Experiment gives MnO (Fm-3m) a volume of 10.98 Å³/atom (diffraction).
Q: What does LDA+U give for MnO in R-3m?
A: The volume per atom is 10.4 Å³ per atom.

Task: estimate the MACE-MPA-0 (machine-learned potential) result for Nb3V4 in R-3m (remark: doubtful: it relaxed to a cell whose proportions differ from the given one's by over 8%).
Answer: elastic stiffness constant C44 36.68 GPa, Poisson's ratio (Voigt–Reuss–Hill average) 0.405, polycrystalline longitudinal sound velocity 5.270 km/s, shear sound speed (polycrystalline) 2.109 km/s and θD^el 284.4 K

Task: estimate the SevenNet-l3i5 (machine-learned potential) result for CuPd7 in I4/mmm.
Answer: volume per atom 15.1 Å³ per atom

Q: What does PBEsol give for ZnPbSe2 in I-42d (remark: doubtful: it relaxed to a cell whose proportions differ from the given one's by over 8%)?
A: The mh* (harmonic average over directions) is 1.111 m0.

Task: estimate the PBEsol result for Cd5FeY in P4/mmm (+1.6% biaxial strain in the (110) plane) (remark: not the ground state).
Answer: volume per atom 21.8 Å³ per atom

Q: What does PBEsol give for MnNiCd6 in I4/mmm (at 12 GPa)?
A: The net magnetization is 0.00 Bohr magnetons per atom.

Q: What does PBEsol+DMFT give for AgNiBa4O8 in Cmmm (+1% uniaxial strain along [100])?
A: The largest local d moment surviving at long times in the paramagnet is 0.123 μB, the maximum instantaneous local moment of a d shell is 1.209 μB and the mass enhancement m*/m is 1.128.

Q: What does PET-OMat-S (machine-learned potential) give for BiInCs2Br6 in Fm-3m (-2% biaxial strain in the (001) plane)?
A: The strain energy per atom is 3.947 meV/atom and the ⟨σ∥⟩ (tension positive) is -0.783 GPa.

Task: estimate the LDA result for Nb2FeIr in P4/mmm (remark: doubtful).
Answer: net magnetization 0.23 Bohr magnetons per atom

Task: estimate the vdW-DF-cx result for stannite SnCdCu2S4 (-0.5% uniaxial strain along [100]).
Answer: strain energy per atom 0.548 meV/atom and uniaxial stress (tension positive) -0.180 GPa

Task: estimate the TASK result for C5FeO5 in C2/c (at 3 GPa).
Answer: conduction-band effective mass 3.73 m0

Task: estimate the PBEsol result for Pt3Fe2Mn2 in Imm2 (remark: doubtful).
Answer: net magnetization 0.05 Bohr magnetons per atom